Computed values

At the DFT-PBE level, RuNiSnSi [Pmn21] (+2.4% biaxial strain in the (100) plane) shows a theoretical energy gap of 0.00 eV.
According to SevenNet-l3i5 (machine-learned potential), hexagonal RuMoCN [P6_3mc, no. 186] has a mean atomic volume of 10.8 Å³/atom.
According to PET-OMAD-S (machine-learned potential), rhombohedral CdRuPAs [R3m, no. 160] has a mean atomic volume of 21.0 Å³/atom.
According to rev-vdW-DF2, hexagonal ScBN2 [P-6m2, no. 187] has a ΔHf of -0.10 eV/atom.
According to DFT (r2SCAN), orthorhombic Hf3ZrC3As [Pmmm, no. 47] has a ΔHf of -0.95 eV/atom.
At the DFT (LDA) level, rhombohedral Ti2RuNiSi2 [R-3m, no. 166] shows a ΔHf of -0.44 eV/atom.
According to DFT (LDA), tetragonal CsPbBr2Cl [P4/mmm, no. 123] ((110) plane strained biaxially by +2%, remaining dimensions unchanged) (remark: without LO-TO splitting) has a highest-frequency Γ mode without LO–TO splitting of 113 cm^-1.
According to PET-OMAD-S+D3(BJ) (machine-learned potential), monoclinic ZrSnS4 [P2/m, no. 10] (ε_[001] = -1%, uniaxial) has a total energy per atom referenced to zero strain of 0.597 meV per atom and a longitudinal stress in uniaxial tension (+) or compression (−) of -0.924 GPa.
At the DFT-PBEsol level, Cd4HgS5 [Cm] shows a mean atomic volume of 24.9 Å³/atom.
According to DFT-PBE, monoclinic VTi2NiSi4 [Pm, no. 6] (lattice fixed to that of ZrTi2NiSi4) (remark: doubtful: the average over energy may be far from the value at the Fermi level itself, and can even change the other way) has an average DOS within approximately ±0.2 eV of the Fermi level of 0.654 states/eV per atom.
At the DFT (LDA) level, rhombohedral Mg2Zn5S6Se [R3m, no. 160] shows a hole effective mass mh* harmonically averaged over directions of 0.561 m0.
According to rigid-ion Morse (force field), trigonal LiAlO2 (lithium metaaluminate) [P3m1, no. 156] has a mean atomic volume of 9.7 Å³/atom. Measurements on LiAlO2 (P41212) find a volume of 10.43 Å³/atom (345 K, diffraction).
According to PET-OMat-S (machine-learned potential), PdCo5 [P-6m2] (-1.2% biaxial strain in the (11-20) plane) has a mean atomic volume of 11.6 Å³/atom.
At the DFT-PBEsol level, trigonal GaAl2PAs2 [P3m1, no. 156] (under 1.5 GPa) (remark: without LO-TO splitting) shows a highest-frequency Γ mode without LO–TO splitting of 421 cm^-1.
According to BLYP, cubic FeCoZnSi [F-43m, no. 216] (under 6 GPa) has a total magnetic moment per atom of 0.87 Bohr magnetons per atom.
According to DFT (LDA), Zr2AlC MAX phase [P63/mmc] has an average DOS within approximately ±0.2 eV of the Fermi level of 0.346 states/eV per atom.
At the MACE-MPA-0 (machine-learned potential) level, L12 TiPd3 shows a softest optical mode frequency at q = 0 (negative if unstable) of 146.2 cm^-1.
According to DFT-PBEsol, monoclinic GeCO4 [C2, no. 5] (under 7.5 GPa) has a theoretical minimum direct band gap of 3.317 eV.
According to MACE-MPA-0 (machine-learned potential), orthorhombic InAlN2 [Pna2_1, no. 33] (ε_[010] = +1%, uniaxial) has a total energy per atom referenced to zero strain of 0.756 meV per atom and a longitudinal stress in uniaxial tension (+) or compression (−) of 1.845 GPa.
According to PET-OMAD-S (machine-learned potential), In2Al2Sb3As [R3m] has a softest optical mode frequency at q = 0 (negative if unstable) of 28.80 cm^-1.
According to DFT (r2SCAN), cubic K2TaNbO6 [Fm-3m, no. 225] has a mean atomic volume of 12.8 Å³/atom.
At the MACE-MPA-0 (machine-learned potential) level, RbFeCl3 [P63/mmc] (-1% biaxial strain in the (0001) plane) shows a mean atomic volume of 26.0 Å³/atom.
At the DFT (r2SCAN) level, gamma-TiH [P42/mmc] (+2.4% biaxial strain in the (001) plane, other dimensions held) shows a theoretical energy gap of 0.00 eV.
According to MACE-MPA-0 (machine-learned potential), tetragonal CoCuAl2 [P4/mmm, no. 123] (ε_[001] = +1.5%, uniaxial) has a mean atomic volume of 12.3 Å³/atom.